[r2SCAN] Lu₃Ni₂AgAl₃ (P-62m), no spin: volume = 18.1 Å³/atom
[HSE06] YAuO₂(SeO₄) (P-1): calculated band gap = 3.11 eV
[r2SCAN] Na₂Mo₅O₁₆ (Fmm2): volume = 13.0 Å³/atom
[r2SCAN] Li₃SrGa₈ (P6/mmm): density = 4.93 g/cm³, cohesive energy = 2.79 eV/atom, states at Fermi level = 0.21 per eV per atom
[r2SCAN] Sr₄CuO₅ (Cmcm): largest atomic moment = 0.51 μB, magnetisation = 0.00 T
[PBE] cubic Laves phase YIr₂: volume = 18.1 Å³/atom; vs measured: volume = 17.75 Å³/atom (diffraction)
[r2SCAN] AgV₃S₆ (P-1): volume = 19.7 Å³/atom
[r2SCAN] Ag2Mg2TeO6 (C2/m): volume = 13.8 Å³/atom
[r2SCAN+rVV10] FeTa₄Te₄ (Ibam): largest atomic moment = 1.41 μB, magnetisation = 0.00 T, size of the spin polarisation at Fermi level = 0.0 %, lead of parallel spins over the best other order = -14 meV per magnetic atom
[r2SCAN] NaNbF₆ (R-3): energy of formation = -3.36 eV/atom
[PBE] BaAuAl3 (I4mm): volume = 23.2 Å³/atom
[r2SCAN] YbCuP (P-62m): shear modulus = 47 GPa, Young's modulus = 121 GPa
[r2SCAN+U] VTcCl₆ (R-3): largest atomic moment = 2.36 μB, magnetisation = 0.00 T, lead of parallel spins over the best other order = -47.9 meV per magnetic atom
[r2SCAN] Th3CoNi2Al3 (P-62m): shear modulus = 43 GPa, Young's modulus = 114 GPa
[r2SCAN] MgCoGa₂ (Cmcm): net moment = 0.00 μB/atom
[r2SCAN+U] HeMn2F6 (C2): volume = 12.7 Å³/atom